DFT results

When BaSnO2 (P4mm, no. 99) is calculated with PBEsol, the calculated bandgap energy is 1.09 eV.

We ran PBEsol on ZrN (P63/mmc, no. 194) ((0001) in-plane biaxial strain of +1.5%) and found that its DOS within ~0.2 eV of E_F is 0.253 states/eV per atom, its total energy per atom referenced to zero strain is 9.370 meV per atom and its mean in-plane stress (negative in compression) is 8.630 GPa.

We ran PBE0@PBE on GaAlN2 (R3m, no. 160) and found that its calculated bandgap energy is 4.67 eV.

When SnC (P63mc, no. 186) is calculated with LDA, the V/N is 15.6 Å³/atom.

When Ta2W (Fmmm, no. 69) ([100] axis strained uniaxially by -0.75%) is calculated with PET-OMAD-S (machine-learned potential), the total energy per atom referenced to zero strain is 0.399 meV per atom and the uniaxial tensile stress (negative in compression) is -1.028 GPa.

We ran PBE0@PBE on Ge5SiN8 (I-4, no. 82) ((001) in-plane biaxial strain of -1.2%) and found that its calculated bandgap energy is 4.61 eV.

When LaAuO2 (R-3m, no. 166) is calculated with MACE-MPA-0 (machine-learned potential), the V/N is 19.6 Å³/atom.

When PdFe (P4/mmm, no. 123) (fixed NiFe cell) is calculated with RPBE, the DOS within ~0.2 eV of E_F is 0.509 states/eV per atom, the ⟨v_F⟩ is 5.646 10⁵ m/s, the electron spin polarization in an energy window around E_F is -51.93 % and the largest local magnetic moment (spin contribution) is 2.754 μ_B. In experiments on unstrained PdFe (disordered fcc, Fm-3m), the ordered moment is 2.85 μB (for Fe, atomically disordered, neutron diffraction).

When RbInS2 (I-42d, no. 122) is calculated with LDA, the V/N is 28.1 Å³/atom. When RbInS2 (C2/c) is measured, the volume is 29.33 Å³/atom (diffraction).

We ran MACE-MPA-0 (machine-learned potential) on HfZr2TiO8 (C222, no. 21) (-3% axial strain along [100] at fixed cross-section) and found that its total energy per atom referenced to zero strain is 9.815 meV per atom and its uniaxial tensile stress (negative in compression) is -7.703 GPa.

When Hg (P6/mmm, no. 191) ([0001] axis strained uniaxially by +1.6%) is calculated with r²SCAN, the ⟨v_F⟩ is 9.819 10⁵ m/s, the total energy per atom referenced to zero strain is 0.443 meV per atom and the uniaxial tensile stress (negative in compression) is 0.408 GPa.

We ran r²SCAN+D3(BJ) on 3R-TaS2 (2 GPa) and found that its DOS within ~0.2 eV of E_F is 0.729 states/eV per atom and its ⟨v_F⟩ is 2.780 10⁵ m/s.